| crystal | symmetry | system | expt. | method | remark | result |
|---|---|---|---|---|---|---|
| Ru3Sb2 | P-3m1 | - | - | r2SCAN | - | atomic volume 17.8 Å^3/atom |
| BaSr$_{3}$H$_{6}$Br$_{2}$ | #8 | - | - | r2SCAN | - | atomic volume 19.1 Å^3/atom |
| GaAlS$_{2}$ | #187 | - | - | PET-OMAD-S+D3(BJ) (machine-learned potential) | - | atomic volume 20.3 Å^3/atom |
| zincblende LiF | - | - | LiF (Fm-3m): band gap = 13.7 eV (single crystal, direct) | r2SCAN | - | calculated lowest direct bandgap 8.790 eV |
| CdInSbSe | #160 | - | - | HSE06 | - | theoretical density 5.512 g/cm³; avg. NN distance r$_{NN}$ 2.710 Å; cell length a 4.517 Å; unit cell dimension c 21.89 Å; average distance from the In site to its 4 nearest neighbors 2.749 Å |
| CdGeO$_{3}$ ilmenite | #148 | - | CdGeO3 (C2/c): volume = 12.98 Å³/atom (diffraction) | MACE-MPA-0 (machine-learned potential) | - | atomic volume 11.8 Å^3/atom |
| La$_{2}$PdNiSb$_{2}$ | #187 | - | - | PET-OMat-S (machine-learned potential) | - | E$_{f}$ -0.99 eV per atom |
| zincblende BeS | - | uniaxially strained by +1% along [110] | - | PET-OMat-S+D3(BJ) (machine-learned potential) | - | directionally averaged lattice thermal conductivity κ$_{L}$ at room temperature 210.8 W m-1 K-1; average lattice thermal conductivity of the isotopically pure crystal at room temperature 233.1 W m-1 K-1 |
| In2Ga2TeSe5 | Cm | - | - | r2SCAN+D3(BJ) | - | E$_{f}$ -0.64 eV per atom |
| LaZnSn2 | P4/nmm | - | - | HSE06 | - | elastic stiffness coefficient c$_{33}$ 75.40 GPa; elastic stiffness coefficient c$_{44}$ 39.47 GPa; Poisson's ratio from the Hill-averaged bulk and shear moduli 0.240; polycrystalline P-wave velocity 3.915 km/s; shear sound speed (polycrystalline) 2.291 km/s; Debye temperature (elastic) 255.9 K |
| CaBiTe3 | C2/m | - | - | r2SCAN | without LO-TO splitting | top zone-centre optical mode 164 cm⁻¹ |
| K$_{2}$GeH$_{6}$ | #164 | - | - | PET-OMat-S+D3(BJ) (machine-learned potential) | - | elastic stiffness coefficient c$_{44}$ 13.63 GPa; Poisson's ratio from the Hill-averaged bulk and shear moduli 0.205; polycrystalline P-wave velocity 4.259 km/s; shear sound speed (polycrystalline) 2.594 km/s; Debye temperature (elastic) 369.2 K |
| trigonal BaSi2 | P-3m1 | -2.25% biaxial strain in the (11-20) plane | - | WC | - | density of states within about 0.2 eV of the Fermi energy 0.357 states/eV per atom; mean magnitude of the group velocity on the Fermi surface 5.619 10⁵ m/s |
| CoFe$_{3}$Cu | #10 | - | - | PBEsol | - | theoretical density 8.793 g/cm³; avg. NN distance r$_{NN}$ 2.444 Å; cell length a 4.392 Å; lattice parameter b 2.459 Å; unit cell dimension c 10.30 Å; angle between the a and c axes of the conventional cell 100.1 ° |
| CsRb$_{2}$AsF$_{6}$ | #146 | - | - | HSE06 | - | E$_{f}$ -2.55 eV per atom |
| BaCa$_{3}$Se$_{4}$ | #123 | at a pressure of 2 GPa | - | AM05 | - | calculated electronic band gap 1.97 eV |
| Pt5Pd | Cmmm | +4.5% shear strain between [001] and [100] | - | PBEsol | without LO-TO splitting | top zone-centre optical mode 214 cm⁻¹ |
| Al$_{2}$Te$_{4}$Se | #87 | - | - | r2SCAN | - | theoretical density 4.830 g/cm³; avg. NN distance r$_{NN}$ 2.682 Å; cell length a 7.983 Å; unit cell dimension c 6.942 Å; mean interatomic distance between selenium and its 3 nearest neighbouring atoms 2.873 Å; mean interatomic distance between tellurium and its 3 nearest neighbouring atoms 2.725 Å |
| Co$_{2}$Si | #225 | - | Co2Si (Pnma): volume = 10.89 Å³/atom (diffraction) | HSE06 | doubtful | atomic volume 11.8 Å^3/atom |
| GeN2 | Pa-3 | on the lattice of SiN2 | - | LDA | without LO-TO splitting | top zone-centre optical mode 1214 cm⁻¹ |
| Li$_{2}$O | #225 | uniaxially strained by +3% along [001] | - | PET-OMAD-S (machine-learned potential) | - | E(ε) − E(0) 4.443 meV per atom; uniaxial normal stress (compression negative) 5.887 GPa |
| Ta3Nb3As3Sb2P | C2 | -2.25% biaxial strain in the (001) plane | - | r2SCAN | - | cell length a 4.881 Å; lattice parameter b 11.62 Å; unit cell dimension c 7.901 Å; theoretical density 10.26 g/cm³; avg. NN distance r$_{NN}$ 2.576 Å; minimum first-shell distance around Nb 2.570 Å |
| NaFeSe$_{3}$ | #148 | - | - | PBEsol | - | Debye temperature (elastic) 156.3 K |
| Hf2Ti2CN3 | P4mm | - | - | HSE06 | - | density of states within about 0.2 eV of the Fermi energy 0.247 states/eV per atom |
| GaAlB2AsP3 | Pm | - | - | HSE06 | - | average distance from P to the nearest atom 2.005 Å; average distance from As to the nearest atom 2.179 Å |
| Bi$_{3}$SbS$_{4}$Br$_{4}$ | #1 | +2.4% equibiaxial strain in (100), other strain components zero | - | HSE06+D3(BJ) | - | calculated electronic band gap 2.06 eV |
| RuO$_{4}$ | #15 | - | - | HSE06+D3 | - | calculated electronic band gap 3.88 eV |
| Cd3STeSe | Cm | - | - | r2SCAN | - | polycrystalline P-wave velocity 3.592 km/s; shear sound speed (polycrystalline) 1.683 km/s; Debye temperature (elastic) 182.2 K |
| SbOCl | #129 | - | SbOCl (P21/c): volume = 22.66 Å³/atom (diffraction) | SCAN+rVV10 | - | atomic volume 17.6 Å^3/atom |
| ZnCdO$_{2}$ | #122 | at a pressure of 12 GPa | - | HSE06 | - | atomic volume 12.0 Å^3/atom |
| InAl$_{3}$PSb$_{3}$ | #160 | - | - | LDA | - | calculated electronic band gap 0.33 eV |
| SiGe | Imm2 | - | - | HSE06 | - | atomic volume 21.4 Å^3/atom |